First-principles data

According to SOGGA, C20H16Br4FeS8Se8 (No. 2) ([010] axis strained by +1%, remaining dimensions unchanged) has a density of states within about 0.4 eV of the Fermi level of 0.128 states/eV per atom, a spin polarisation near the Fermi level of -43.53 % and a largest spin moment on one atom of 3.614 μB.
At the M06 level, MoO3-II (P21/m) (-1% biaxial strain in the (001) plane) shows a computed band gap of 3.95 eV. When unstrained MoO3 (orthorhombic layered, Pnma) is measured, the band gap is 3.0 eV.
At the DFT-r2SCAN level, In4NP2Sb (No. 6) shows a volume of 25.0 Å³ per atom.
At the DFT-PBEsol level, PbN3I (No. 11) (remark: doubtful) shows a hole mass (harmonic mean over directions) of 0.630 m_e.
According to DFT-HSE06, MgIn2Se4 (No. 111) has a computed band gap of 2.06 eV.
According to DFT-HSE06, P2-NaCoO2 (No. 194) has a volume of 9.3 Å³ per atom.
At the MS1 level, LiBGeS4 (No. 5) (remark: doubtful: it includes the strain energy of another functional's geometry) shows an energy relative to the I-4 order with 100% unlike pairs of 141.2 meV/atom.
At the rSCAN level, Ti5Si (R32) (at 7.5 GPa) shows a density of states within about 0.2 eV of the Fermi level of 0.788 states/eV per atom.
At the DFT-PBEsol level, AlPO2Se2 (P1) shows a volume of 20.9 Å³ per atom.
According to DFT-HSE06, IrSnTe4 (No. 5) has a density of states within about 0.4 eV of the Fermi level of 0.341 states/eV per atom.
According to GLLB-SC, α-rhombohedral B has an electron effective mass of 0.63 electron masses. In experiments on B (β-rhombohedral, R-3m), the electron mass is 4.5 m_e.
At the DFT-PBEsol level, Sr2LiO2I (R-3m) shows a bulk modulus of 49 GPa.
At the DFT-PBEsol level, SrAg4Sn (No. 216) shows a lattice constant a of 7.917 Å, a density of 8.537 g/cm³ and a mean distance to the nearest neighbour of 2.959 Å.
According to HSE06+BSE, ZnB2GeO6 (No. 148) has a binding energy of the lowest direct exciton of 0.674 eV, an energy of the lowest bright exciton of 5.569 eV and a refractive index at 589 nm with excitons of 1.879.
At the DFT-PBEsol level, SnMoO4 (No. 109) shows a magnetic moment of 0.32 μB per atom.
According to revM06, ReSTe (No. 216) (+3% biaxial strain in (111), no Poisson relaxation) (remark: doubtful: the step to a band edge, which was taken from another method's bands, may not hold here) has a computed band gap of 1.49 eV.